First-principles data

Mg2Pb5S5Se2 in #8 | DFT (PBEsol) | ΔHf -0.76 eV atom⁻¹
C10H8N2S in P-1, at 4.5 GPa | rVV10 | atomic volume 8.5 Å³/atom [experiment: C10H8N2S (P-1) at ambient pressure: volume 10.49 Å³/atom (120 K, diffraction)]